Simulation summary

compound	symmetry	system	functional	remark	result	expt.
Fe3Ga	Pm-3n	-	DFT (r2SCAN)	-	volume 12 Å³ per atom	Fe3Ga (Pm-3m): volume = 12.67 Å³/atom (diffraction)
ZrSn₃S₇Te	P3m1, no. 156	+1.6% uniaxial strain along [1-100], other dimensions held	hybrid DFT (HSE06)	-	density of states within about 0.4 eV of the Fermi level 0.108 states/eV per atom	-
CeIrGe₃	I4mm, no. 107	-	DFT-PBEsol	-	density of states within about 0.2 eV of the Fermi level 1.813 states/eV per atom; spin polarisation near the Fermi level 69.56 %; largest spin moment on one atom 0.543 μB	ordered moment = 0.62 μB (for Ce, 1.5 K, powder neutron diffraction)
ordered RbTe₀.₇₅Se₀.₂₅	Pm, no. 6	+3% biaxial strain in the (001) plane, other dimensions held	DFT-PBEsol	-	hole mass (harmonic mean over directions) 0.631 m_e; energy relative to the unstrained cell 6.246 meV/atom; mean in-plane stress, positive in tension 0.842 GPa	-
BaMoF₆	R3̄, no. 148	+2.25% shear strain between [11-20] and [0001]	DFT (r2SCAN)	-	spin polarisation near the Fermi level 100 %; largest spin moment on one atom 1.742 μB	-
hcp Au	P63/mmc	-	DFT (LDA)	-	volume 17 Å³ per atom	volume = 17.77 Å³/atom (diffraction)
Fe₂PdMn₆	C2/m, no. 12	-0.8% biaxial strain in the (001) plane	DFT-PBEsol	not the ground state; doubtful	net magnetic moment 0.2 μB per atom	-
ordered Sn₀.₁₂₅Ge₀.₈₁₂₅Si₀.₀₆₂₅	P3m1, no. 156	+3.6% shear strain between [0001] and [11-20]	PET-OMAD-S (machine-learned potential)	-	energy relative to the unstrained cell 2.841 meV/atom; shear stress 1.044 GPa	-